Calculated properties

With r2SCAN, we obtain for monoclinic Ta6S (remark: without LO-TO splitting) a highest phonon wavenumber at q = 0 (without LO–TO splitting) of 393 1/cm.
With r²SCAN+rVV10, we obtain for monoclinic KBr2F8 (No. 12) (remark: has imaginary modes; without LO-TO splitting) a highest phonon wavenumber at q = 0 (without LO–TO splitting) of 561 1/cm.
Calculations on LiVSi2O6 clinopyroxene (No. 15) with r²SCAN+U (remark: without LO-TO splitting) yield a highest phonon wavenumber at q = 0 (without LO–TO splitting) of 1092 1/cm.
With r2SCAN, we obtain for defect chalcopyrite cadmium thiogallate (remark: without LO-TO splitting) a highest phonon wavenumber at q = 0 (without LO–TO splitting) of 363 1/cm. Experimentally, CdGa2S4 (I-4) has a highest zone-centre phonon of 367 cm⁻¹ (infrared reflectivity).